Computed values

## BaBrI (space group #216)
PBEsol results
lowest optical-branch frequency at the BZ center (negative for an imaginary mode): 79.29 cm^-1

## Sc3CoC4 (space group #71), -1% strain applied along the [100] axis
LDA results
density of electronic states g(E) within roughly 0.2 eV on either side of the Fermi level: 0.387 states/eV per atom
strain energy per atom: 0.917 meV atom⁻¹
axial stress under uniaxial loading (tensile positive): -2.695 GPa

## Hf4CN3 (space group #139)
LAK results
density of electronic states g(E) within roughly 0.2 eV on either side of the Fermi level: 0.238 states/eV per atom

## SnGe2Se3 (space group #8)
PBEsol results
volume per atom: 23.4 A^3/atom

## stishovite (SiO2) (space group P42/mnm)
rigid-ion Morse (force field) results
E − E_anatase: -12.84 meV atom⁻¹

## Cu2ZnSnS4 (space group #82)
LDA results
volume per atom: 18.9 A^3/atom
measured: volume 20.02 Å³/atom (293 K, diffraction)

## Fe4Co3Ni (space group #123), +1.5% strain applied along the [110] axis
EAM (force field) results
strain energy per atom: 0.480 meV atom⁻¹
axial stress under uniaxial loading (tensile positive): 0.902 GPa

## Ga2CO (space group #156), -0.5% strain applied along the [11-20] axis
PBEsol results
avg. transverse strain εT: 0.170 %